First-principles data

Q: What does r2SCAN give for the (10-14) facet of Sc3Zr2N4 (scandium zirconium nitride) (No. 166)?
A: The work function is 2.64 eV.

Q: What does r2SCAN give for Ti3Be7Si2 (titanium beryllium silicide) (No. 160)?
A: The density is 3.38 g/cm³, the cohesive energy is 4.51 eV/atom and the states at Fermi level is 0.191 per eV per atom.

Task: estimate the Boltzmann equation in r2SCAN result for VO (vanadium monoxide) (No. 57) (temperature: 300, grain: 20).
Answer: mean width of the phonons, as a share of their frequency, at 300 K by the Boltzmann equation in r2SCAN 0.77 % and share of the lattice thermal conductivity that is tunnelling between modes at 300 K by the Boltzmann equation in r2SCAN 0.52 %

Task: estimate the r2SCAN result for Ge2TeSe (R-3m).
Answer: net magnetic moment 0.00 μB/atom

Task: estimate the r2SCANh, of the electrons alone, at long wavelengths result for AcAuO2 (actinium gold oxide) (No. 166).
Answer: birefringence 0.009 and refractive index 2.037

Task: estimate the PBEsol result for TaGeAs (No. 129).
Answer: volume 16.6 Å³/atom

Task: estimate the r2SCAN, from the elastic constants result for KMgAlAs2 (potassium magnesium aluminum arsenide) (No. 10).
Answer: longitudinal sound speed of a polycrystal 4.89 km/s, shear sound speed of a polycrystal 2.93 km/s and Debye temperature from the elastic constants 326 K

When HoCo3B2 (P6/mmm) is measured, the saturation moment per atom is 1.627 μB (magnetization at 4.2 K up to 7 T). When HoCo3B2 (phase not stated) is measured, the ordered moment is 5.08 μB (for Ho, 4.5 K, neutron diffraction).
Q: What does r2SCAN give for HoCo3B2 (holmium cobalt boride) (No. 191) (remark: 4f moments left out)?
A: The largest atomic moment is 0.60 μB, the magnetisation is 0.00 T, the size of the spin polarisation at Fermi level is 0.00 % and the lead of parallel spins over the best other order is -15 meV per magnetic atom.

Q: What does r2SCAN give for MgAlF5 (magnesium aluminum fluoride) (No. 15)?
A: The density is 3.10 g/cm³, the energy above competing phases is 46 meV/atom and the cohesive energy is 5.19 eV/atom.

Q: What does HSE06 give for TlPbF3 (thallium lead fluoride) (No. 221)?
A: The assured density-of-states mass of the electrons in HSE06 is 1.81 mₑ, the least vertical distance from the electrons' band to the next, near its edge, in HSE06, up to 5 eV is 0.41 eV and the greater of the two carriers' density-of-states masses in HSE06 is 1.81 mₑ.

Q: What does r2SCAN give for MgTiTaCuAl4 (No. 25)?
A: The bulk modulus is 117 GPa.

Task: estimate the r2SCAN result for NdCrOSe2 (No. 12).
Answer: volume 18.6 Å³/atom

Q: What does r2SCAN+D4 give for Mo4P3Te2 (No. 166)?
A: The volume is 17.9 Å³/atom.

Q: What does r2SCAN+rVV10 give for Te7S2 (C2)?
A: The density is 5.43 g/cm³, the energy above competing phases is 42 meV/atom and the cohesive energy is 2.59 eV/atom.

Q: What does r2SCAN give for La5AuTe4 (I4/m)?
A: The net magnetic moment is 0.00 μB/atom.

Q: What does Boltzmann equation in PET-MAD, on a structure that the potential relaxed and DFT didn't give for HgZnTe2 (I-42d) (temperature: 300)?
A: The share of the lattice thermal conductivity that is tunnelling between modes at 300 K by the Boltzmann equation in a learned potential is 4.47 %, the share of the heat-carrying phonons' scattering that is by four-phonon collisions at 300 K by the Boltzmann equation in a learned potential is 26.5 %, the free path beyond which half of the heat is carried at 300 K by the Boltzmann equation in a learned potential is 97.0 nm, the lattice thermal conductivity along a at 300 K by the Boltzmann equation in a learned potential is 1.62 W/(m K), the lattice thermal conductivity along b at 300 K by the Boltzmann equation in a learned potential is 1.62 W/(m K) and the lattice thermal conductivity along c at 300 K by the Boltzmann equation in a learned potential is 1.61 W/(m K).